Simulation summary

In the lab, NiCd (Fd-3m) shows a volume of 15.41 Å³/atom (293 K, diffraction). Within r²SCAN, NiCd in Fd-3m is found to have a volume per atom of 15.2 Å³ per atom.
The (010) surface of CrWO4 in Cmmm was studied in RPBE, where its E_ads of OOH (RPBE) equals 2.97 eV and its difference in adsorption energies ΔΔE_ads(OH − OOH) at the RPBE level equals -2.985 eV.